tetragonal InTe: calculated and measured properties

Density. Calculations give 6.28 g/cm³ with r2SCAN+rVV10, 5.981 g/cm³ with DFT (PBE), 6.04 g/cm³ with r2SCAN meta-GGA and 6.08 g/cm³ with HSE06 hybrid DFT. Measurements give 6.29 g/cm³ (298 K).

Band gap. Calculations give 0.33 eV with HSE06 hybrid DFT, 0.19 eV with r2SCAN meta-GGA, 0.00 eV with DFT (PBEsol), 0.00 eV with vdW-DF-C09, 0.25 eV with revPBE, 0.23 eV with mBJ, 0.00 eV with DFT-LDA, 0.00 eV with DFT (PBE), 0.15 eV with BEEF-vdW, 0.00 eV with N12, 0.17 eV with rSCAN, 0.00 eV with WC, 0.00 eV with optB86b-vdW and 0.54 eV with BLYP. Experiment gives 0.4 eV (tetragonal TlSe-type, 77 K, scanning tunnelling spectroscopy) and 0.22 eV (polycrystal, optical absorption).

Electron mass. Calculations give 0.22 m_e with HSE06+SOC. Experiment gives 0.09 m_e (tetragonal).

Formation energy. Calculations give -0.289 eV/atom with DFT (PBE), -0.387 eV/atom with r2SCAN meta-GGA, -0.371 eV/atom with r2SCAN+rVV10, -0.256 eV/atom with PET-OMAD-S (machine-learned potential), -0.309 eV/atom with PET-OMat-S (machine-learned potential), -0.38 eV/atom with the RPA on formation and cohesion (on r2SCAN's orbitals), -0.376 eV/atom with HSE06 hybrid DFT, -0.285 eV/atom with WC, -0.243 eV/atom with MS0, -0.254 eV/atom with DFT (PBEsol), -0.27 eV/atom with DFT-LDA, -0.318 eV/atom with MACE-MPA-0 (machine-learned potential), -0.432 eV/atom with LAK and -0.23 eV/atom with N12. In the lab it is -17.2 kcal/mol, or -0.373 eV/atom (formation enthalpy, 298 K) and -71.2 kJ/mol, or -0.369 eV/atom (formation enthalpy, 298.15 K, direct synthesis in a calorimetric bomb).

Bulk modulus. Calculations give 19.6 GPa with DFT (PBE), 26.08 GPa with DFT (PBEsol), 25 GPa with r2SCAN+rVV10 and 23 GPa with r2SCAN meta-GGA. Measurements give 28.7 GPa (high-pressure diffraction).